First-principles data

CoNi4Si10 [R-3m] by PBEsol => volume 12.9 Å³/atom
Ag2Cl5Na3 [C2/m, No. 12], uniaxially strained by +1.5% along [001] by AM05 => volume 21.8 Å³/atom
Li2GaAlO4 [C2221], +1% biaxial strain in the (001) plane by PBE => volume 11.3 Å³/atom
GaS4V [Cmcm, No. 63], under biaxial strain of -1.6% in the (001) plane by PET-OMAD-S (machine-learned potential) => volume 19.9 Å³/atom
HfO2 [Pca21], +1.6% uniaxial strain along [010] by PET-MAD-S 1.6+D3(BJ) (machine-learned potential) => volume 11.1 Å³/atom; vs experimental value: unstrained HfO2 (P21/c): volume 11.53 Å³/atom (diffraction)
Al8La2Ni [P4/mmm, No. 123] by PBE => volume 20.0 Å³/atom
SnTe2Zn [R-3m, No. 166], at p = 2 GPa by MACE-MPA-0 (machine-learned potential) => volume 26.9 Å³/atom
ordered Si0.5Ge0.5 [Cm, No. 8], uniaxially strained by -1.5% along [100] by PET-OMat-S (machine-learned potential) => volume 23.5 Å³/atom